DFT results

HfPtS4 (P2/m), +1.6% biaxial strain in the (100) plane by HSE06@PBE → calculated minimum direct band gap 1.780 eV
MoSSe (P3m1) by PBE+D3(BJ) → volume 18.4 Å3/atom
In2Cd (I4/mmm) by SCAN → DOS within ~0.2 eV of EF 0.397 states/eV per atom
AgPO3 (R3m) by DFT (LDA) → electron band mass 0.43 m0
Be2Ta3 (P4/mbm) by DFT (LDA) → DOS within ~0.2 eV of EF 0.779 states/eV per atom
tetragonal PbTiO3 by GW (G0W0 from PBE) → calculated band-gap energy 3.49 eV
ordered Ba0.5Sr0.5TiO3 (Amm2), +0.5% biaxial strain parallel to (010) by rev-vdW-DF2 → calculated minimum direct band gap 2.334 eV; vs measured: Ba0.5Sr0.5TiO3 (alloy, Pm-3m): smallest direct gap 3.96 eV (film, optical transmittance)
Ca4Mn5P5 (Amm2) by DFT (PBE) → volume 18.3 Å3/atom